With SevenNet-l3i5 (machine-learned potential), we obtain for tetragonal Mg3PdNi8 [P-4m2, no. 115] (remark: without LO-TO splitting) a highest-frequency Γ mode without LO–TO splitting of 346 1/cm.

With HSE06, we obtain for hexagonal MoSSe [P-6m2, no. 187] a computed smallest direct gap of 1.218 eV.

With PBE, we obtain for a sheet of GeSb2Te4 (+4% uniaxial strain along a shortest lattice vector) a strain energy E_s of 8.131 meV per atom and a σ_2D (uniaxial, tensile positive) of 2.955 N/m.

Calculations on orthorhombic CoO [Cmc2_1, no. 36] with PBEsol yield a density of states N(E) averaged over approximately E_F ± 0.4 eV of 0.825 states/eV per atom and a maximum local spin moment of 2.075 μB. As measured, CoO (NaCl type, Fm-3m) has an ordered moment of 3.8 μB (for Co, extrapolated to 0 K).

With r2SCAN+rVV10, we obtain for orthorhombic TaMo3S8 [Imm2, no. 44] (+0.5% uniaxial strain along [010]) a density of states N(E) averaged over approximately E_F ± 0.4 eV of 0.216 states/eV per atom.

Calculations on trigonal MgSnZnO3 [P3m1, no. 156] with r2SCAN yield an atomic volume of 15 Å^3/atom.

Calculations on zincblende MgS with MACE-MPA-0 (machine-learned potential) yield a Debye temperature from elastic wave velocities of 364.9 K.

With PBE, we obtain for monoclinic CsH2AsO4 [P2_1/m, no. 11] a shortest bond length from Cs to its first coordination sphere of 3.193 Å and a maximum distance from Cs to its first-shell neighbors of 3.761 Å.

Calculations on tetrataenite (NiFe) (started as Cmmm) with PBE yield a ρ of 8.413 g/cm^3, an average nearest-neighbor distance of 2.516 Å, a length of lattice vector a of 2.516 Å, a lattice parameter c of 3.572 Å and a minimum nearest-neighbour distance for Ni of 2.516 Å. Measurements on it find a = 2.533, c = 3.582 Å (tetrataenite, tetraauricupride type, primitive tetragonal cell, Z=1). Measurements on NiFe (tetrataenite, P4/mmm) find a density of 8.275 g/cm³ (calculated from cell).

With PBE, we obtain for rhombohedral MgOsO3 [R-3, no. 148] a ρ of 8.149 g/cm^3, an average nearest-neighbor distance of 1.998 Å, a length of lattice vector a of 4.969 Å, a lattice parameter c of 15.01 Å and a mean distance d_avg of the 6 nearest atoms from the Os site of 2.050 Å.

With SevenNet-l3i5 (machine-learned potential), we obtain for tetragonal Bi3TiAl2O9 [P4/mmm, no. 123] an atomic volume of 11 Å^3/atom.

With PBEsol, we obtain for SnSi7 [Pmm2] (at 2 GPa) an atomic volume of 21 Å^3/atom.

Calculations on cubic MnTe2 [Pa-3, no. 205] with PBEsol yield a density of states N(E) averaged over approximately E_F ± 0.4 eV of 0.867 states/eV per atom, an electron spin polarization in an energy window around E_F of -78.69 % and a maximum local spin moment of 1.179 μB. Experiment gives it an ordered moment of 4.28 μB (for Mn, at 4 K).

Calculations on orthorhombic PtNiGeSi [Pmn2_1, no. 31] with MACE-MPA-0 (machine-learned potential) yield an arithmetic mean of the Voigt and Reuss shear moduli of 54.06 GPa and a modulus of elasticity (Hill average) of 144.2 GPa.

Calculations on orthorhombic PdS2 [Pbca] with rev-vdW-DF2 (remark: doubtful) yield a density of states N(E) averaged over approximately E_F ± 0.4 eV of 0.158 states/eV per atom.

Calculations on trigonal MgZnTe2 [P3m1, no. 156] with SevenNet-l3i5 (machine-learned potential) yield a formation enthalpy of -0.7 eV/atom.

With PBEsol, we obtain for tetragonal LiCoO2 [P4/mmm, no. 123] a density of states N(E) averaged over approximately E_F ± 0.2 eV of 0.683 states/eV per atom, an avg. Fermi velocity v_F of 3.126 10⁵ m/s, an electron spin polarization in an energy window around E_F of -55.71 %, a maximum local spin moment of 1.765 μB and a structural energy difference relative to the R-3m form of 248.2 meV per atom.

With SevenNet-0 (machine-learned potential), we obtain for hexagonal GeO2 (+1% biaxial strain in the (0001) plane) a strain energy E_s of 0.534 meV per atom and a ⟨σ_∥⟩ (tension positive) of 0.583 GPa.

With PBEsol+D3(BJ), we obtain for 2H-SiC (started as wurtzite) an atomic volume of 10 Å^3/atom. In experiments on SiC (P63mc), the volume is 10.34 Å³/atom (diffraction).

Calculations on trigonal WMoN2 [P-3m1, no. 164] with PBE yield a formation enthalpy of -0.3 eV/atom.

With r2SCAN, we obtain for rhombohedral Cd3CoC4O12 [R-3, no. 148] a magnetic moment per atom of 0.1 μB/atom.

Calculations on orthorhombic ScB2As3 [Cmc2_1, no. 36] (at 16 GPa) with r2SCAN yield an atomic volume of 15 Å^3/atom.

With PBE, we obtain for Cs2PbO3 [Cmcm] (+3% biaxial strain in the (001) plane) an atomic volume of 25 Å^3/atom.

With r2SCAN, we obtain for trigonal Ge3Si3N8 [P31c, no. 159] (+3% biaxial strain in the (0001) plane, other dimensions held) a hole effective mass m_h* harmonically averaged over directions of 1.325 m₀ and a ⟨σ_∥⟩ (tension positive) of 13.70 GPa.